HSEsol predicts that Ba2HgFeS4 (P4/mmm) has a theoretical energy band gap of 0.00 eV. PBEsol gives WAg (Cmme) an average volume per atom of 16.2 Å3/atom. PBE gives SnGe₅N₈ (F-43m) an average volume per atom of 10.8 Å3/atom. PBEsol predicts that TiAl₂ (Cmmm) (uniaxial strain ε = +2.25% along [001]) has an average volume per atom of 15.7 Å3/atom. Experiment gives unstrained TiAl2 (Cmmm) a volume of 16.09 Å³/atom (diffraction). PET-MAD-S 1.6 (machine-learned potential) predicts that NbSi₃C₂Ge₂ (P3m1) has a B_0 of 119 GPa. rSCAN gives Sn₂GeC (P-4m2) ((001)-plane biaxial strain: -2%) a DOS near E_F (about ±0.2 eV) of 0.128 states/eV per atom. MACE-MPA-0 (machine-learned potential) gives CuAu-type InGaAs₂ a VRH shear modulus G of 24.60 GPa, a Hill-averaged Young's modulus of 64.32 GPa, a ΔE (vs. Cm phase) of 3.57 meV per atom, a Voigt-Reuss-Hill Poisson ratio ν_VRH of 0.307, an empirical-model Hv of 3.715 GPa and a longitudinal acoustic velocity (polycrystalline average) of 4.131 km/s. HSEsol predicts that ZnBi2GeO6 (R3) has a theoretical E_g (direct) of 4.446 eV. PBE+rVV10L predicts that Li₄CaCdSn₂ (R-3m) (lattice fixed to that of Li₄CaCdGe₂) has a DOS near E_F (about ±0.2 eV) of 0.210 states/eV per atom. PBEsol gives GaAl₂PAs₂ (P3m1) (external pressure of 4.5 GPa) a volume change of -5.130 %. PBE+D3(BJ) predicts that SnPtS₄ (C2/m) has an electron band mass of 0.58 m_0. PBEsol gives BiAsO₄ (Cmmm) (lattice fixed to that of BiNbO₄) a theoretical energy band gap of 0.00 eV. PBEsol gives BaY2Ta2O9 (I4/mmm) (at 4 GPa) an average volume per atom of 13.0 Å3/atom. PBE predicts that HgZnS₂ (P3m1) has a formation energy of -0.42 eV atom⁻¹. PBEsol predicts that Ba2CuMoSe6 (I4/m) has a theoretical energy band gap of 0.00 eV. r2SCAN gives LaS2 (P4/nmm) (on the lattice of ErS2) a DOS near E_F (about ±0.2 eV) of 0.153 states/eV per atom.